Computed values

r2SCAN meta-GGA gives RbNaY2F8 [Pmmm] a computed direct gap E$_g$^dir of 7.55 eV.

HSE06 hybrid DFT predicts that potassium sodium hexafluorosilicate (KNaSiF$_6$) [Pnma] has a computed direct gap E$_g$^dir of 9.63 eV and a computed electronic band gap E$_g$ with SOC included of 9.62 eV.

r2SCAN+rVV10 predicts that C40H16Br2N8O2 [C2] has a computed direct gap E$_g$^dir of 0.98 eV.

HSE06 hybrid DFT gives Ce1 N6 Pu2 Sr3 [C2/m] a computed direct gap E$_g$^dir of 1.35 eV.

HSE06 hybrid DFT gives Cs2 F5 O1 Ru1 Tl1 [I4mm] a computed direct gap E$_g$^dir of 3.32 eV.

HSE06 hybrid DFT gives Cu2C4N2H3SCl [P-1] a computed direct gap E$_g$^dir of 2.26 eV and a computed electronic band gap E$_g$ with SOC included of 2.20 eV.

HSE06 hybrid DFT predicts that Cl6 In1 Pb1 Rb1 [P$\bar{3}$1c] has a computed direct gap E$_g$^dir of 4.86 eV, a computed electronic band gap E$_g$ with SOC included of 4.64 eV and a computed direct band gap with SOC of 4.69 eV.

r2SCAN+rVV10 gives C$_{14}$H$_{19}$NO$_5$ [P1] a computed direct gap E$_g$^dir of 3.75 eV.

HSE06 hybrid DFT predicts that Ag2 Bi1 F8 Zn1 [P2/m] has a computed direct gap E$_g$^dir of 0.58 eV and a computed electronic band gap E$_g$ with SOC included of 0.45 eV.

HSE06 hybrid DFT predicts that Ca2 Se3 Sn1 [P$\bar{3}$m1] has a computed direct gap E$_g$^dir of 1.85 eV, a computed electronic band gap E$_g$ with SOC included of 1.79 eV and a computed direct band gap with SOC of 1.79 eV.

HSE06 hybrid DFT predicts that Cl6 K1 Os1 [C2/c] has a computed direct gap E$_g$^dir of 2.21 eV.

HSE06 hybrid DFT gives Cl9 Cs3 Ge2 Sn1 [P$\bar{3}$m1] a computed direct gap E$_g$^dir of 1.22 eV, a computed electronic band gap E$_g$ with SOC included of 1.00 eV and a computed direct band gap with SOC of 1.00 eV.

GW (G₀W₀@HSE06) gives O4 V1 W1 [P$\bar{1}$] a computed direct gap E$_g$^dir of 1.61 eV, a QP renormalization factor Z$_{VBM}$ of 0.76 and a Z factor at the conduction band edge of 0.77.

HSE06 hybrid DFT predicts that C11H11BrO2 [P-1] has a computed direct gap E$_g$^dir of 3.61 eV and a computed electronic band gap E$_g$ with SOC included of 3.57 eV.

In experiments on ZnGeP2 (I-42d), the smallest direct gap is 2.34 eV (300 K, reflectance spectra) and the band gap is 2.0 eV (single crystal, absorption edge and electroreflectance). HSE06 hybrid DFT predicts that zinc germanium phosphide (ZnGeP$_2$) [P$\bar{4}$m2] has a computed direct gap E$_g$^dir of 1.12 eV and a computed electronic band gap E$_g$ with SOC included of 0.91 eV.

HSE06 hybrid DFT gives Cr1 Cu1 S4 Zr1 [P2] a computed direct gap E$_g$^dir of 1.64 eV.